First-principles data

* hafnium palladium germanide Hf6PdGe2 (space group P-62m): r2SCAN meta-GGA atomic volume 20 Å³/atom
* C10H10CrO5S (space group P-1): r2SCAN+rVV10 atomic volume 11 Å³/atom
* Hf-Nb-Mo compound HfNbMo2 (space group Fm-3m): r2SCAN meta-GGA atomic volume 17 Å³/atom
* strontium copper palladium fluoride SrCuPdF6 (space group P312): r2SCAN meta-GGA atomic volume 15 Å³/atom
* cesium beryllium molybdenum fluoride CsBe2MoF8 (space group R-3): r2SCAN+U atomic volume 15 Å³/atom
* C4H8O8V (space group Aea2): r2SCAN+U+rVV10 atomic volume 9 Å³/atom [measured: volume 9.94 Å³/atom (293 K, diffraction)]
* titanium silicide Ti3Si2 (space group P4/mbm): r2SCAN meta-GGA atomic volume 15 Å³/atom
* Mg-Rh-Ga compound Mg3Rh2Ga3 (space group Cmcm): r2SCAN meta-GGA atomic volume 16 Å³/atom
* F11OV3 (space group P1): r2SCAN+U+rVV10 atomic volume 12 Å³/atom
* Eu2O2(CO3) (space group Cmcm): r2SCAN meta-GGA atomic volume 13 Å³/atom
* francium silver oxide FrAg3O2 (space group P-3m1): r2SCAN+rVV10 atomic volume 24 Å³/atom
* dravite (Al6B3H4Mg3NaO31Si6): r2SCAN meta-GGA atomic volume 10 Å³/atom
* AgC3N3Rb2S3 (space group P21/c): r2SCAN meta-GGA atomic volume 23 Å³/atom
* RbTlGa2Cl8 (space group R-3): r2SCAN+rVV10 atomic volume 29 Å³/atom
* CrNpO4(OH)2 (space group P-1): r2SCAN meta-GGA atomic volume 10 Å³/atom
* BiHI3KO10 (space group P-1): r2SCAN meta-GGA atomic volume 16 Å³/atom [measured: volume 15.04 Å³/atom (293 K, diffraction)]